crystal & symmetry & system & experiment & theory & remark & result \\
\hline
HfTiSi4 & No. 22 & - & - & PET-OMat-S (machine-learned potential) & - & V/N 15.3 A^3/atom \\
matlockite-type BaFCl & P4/nmm & at 2 GPa & - & PBE & - & calculated E_gap 5.37 eV \\
WMoS4 & - & atomically thin sheet, +3% biaxial strain in its plane & - & PBEsol & - & IP 5.70 eV \\
hexagonal WC & - & +3% biaxial strain in the (0001) plane & - & LDA & - & DOS within ~0.2 eV of EF 0.177 states/eV per atom; mean magnitude of the group velocity on the Fermi surface 4.962 10⁵ m/s \\
Pd2InSn & P4/mmm & - & - & WC & - & mean magnitude of the group velocity on the Fermi surface 8.305 10⁵ m/s \\
zinc-blende BeO & - & - & - & Tersoff (force field) & - & energy difference ΔE with respect to the P42/mnm phase -162.8 meV per atom \\
NbW2Mo3S6Se6 & No. 189 & +3% uniaxial strain along [0001] & - & GFN1-xTB (tight binding) & - & DOS within ~0.4 eV of EF 0.295 states/eV per atom; E_strain 3.393 meV per atom; uniaxial stress (tension positive) 1.872 GPa \\
GeSi3O8 & C2 & at 12 GPa & - & PBEsol & - & V/N 10.6 A^3/atom \\
MoSeTe & - & sheet, +1% biaxial strain in its plane & - & PBEsol & - & lowest q = 0 optical phonon frequency ν_opt (minus sign if imaginary) 137.0 1/cm \\
SnAl2HfO6 & P4/mmm & - & - & r²SCAN+rVV10 & - & shear modulus (VRH average) 135.0 GPa; Young's modulus (Voigt–Reuss–Hill average) 336.0 GPa; elastic stiffness coefficient c11 383.5 GPa; elastic stiffness coefficient c12 160.7 GPa; elastic stiffness coefficient c13 130.6 GPa \\
CdCuO2 & No. 123 & - & - & MACE-MPA-0 (machine-learned potential) & - & B0 144 GPa \\
HgTe & No. 119 & - & HgTe (F-43m): shear modulus = 14.7 GPa, Young's modulus = 39.4 GPa (290 K, Hill average from single-crystal stiffnesses) & PBEsol & doubtful & shear modulus (VRH average) 12.83 GPa; Young's modulus (Voigt–Reuss–Hill average) 34.94 GPa; elastic stiffness coefficient c11 64.09 GPa; elastic stiffness coefficient c12 24.92 GPa; elastic stiffness coefficient c13 37.42 GPa; elastic stiffness coefficient c33 51.14 GPa \\
Fe2Pt3Ni3 & C2/m & - & - & PBE & - & DOS within ~0.2 eV of EF 1.056 states/eV per atom; spin polarisation in the vicinity of the Fermi level -55.09 %; largest local spin magnetic moment μ_spin 2.814 Bohr magnetons \\
HfSi5Ge6 & No. 8 & - & - & r2SCAN & - & average distance from the Hf site to its 4 nearest neighbors 2.678 angstrom \\
Zr5Al2C3 & No. 166 & - & - & r²SCAN+D3(BJ) & - & DOS within ~0.2 eV of EF 0.266 states/eV per atom \\
Pb2TiZrO6 & P4/mmm & - & - & LDA & - & calculated E_gap 1.50 eV \\